Formula & Symmetry & System & Method & Mean atomic volume [Å³ per atom] & measured \\
\hline
Mg2AsO5 & Pnnm & - & SevenNet-0 (machine-learned potential) & 13.7 & - \\
wurtzite indium antimonide & - & - & PBE & 36.5 & InSb (F-43m): volume = 33.98 Å³/atom (diffraction) \\
HfWO$_{5}$ & Amm2 & - & PBEsol & 14.0 & - \\
HfSnO$_{4}$ & P-4m2 & - & SevenNet-0 (machine-learned potential) & 11.7 & - \\
WSe$_{2}$ (tungsten diselenide) & Pnma & - & rVV10 & 22.0 & WSe2 (P63/mmc): volume = 20.15 Å³/atom (diffraction) \\
BaPbTi2O6 & I4mm & - & PBEsol & 12.7 & - \\
ordered AlP$_{0.5}$As$_{0.25}$Sb$_{0.25}$ & Pmm2 & -3% biaxial strain in the (010) plane & PET-OMat-S (machine-learned potential) & 22.7 & - \\
Si2CGe & P-6m2 & - & vdW-DF-cx & 20.3 & - \\
K$_{2}$PdAs$_{2}$ & Cmcm & - & PBE & 29.3 & - \\
ScGaP$_{2}$O$_{8}$ & P-4 & +2% biaxial strain in the (001) plane & PBEsol & 17.7 & - \\
GaBP$_{2}$ & R3m & -0.5% uniaxial strain along [0001] & rSCAN & 16.0 & - \\
NbZrO$_{4}$ & P4/mmm & - & PBEsol & 10.5 & - \\
Li$_{2}$TaVO$_{6}$ & C2/m & - & PET-OMat-S (machine-learned potential) & 11.7 & - \\
SnReS3Se & P3m1 & at 1.5 GPa & rVV10 & 21.3 & - \\
BeLu2P2S & P-6m2 & - & r²SCAN & 23.6 & - \\
ordered SrZr$_{0.5}$Ti$_{0.5}$O$_{3}$ & Pmm2 & - & PBE & 13.6 & - \\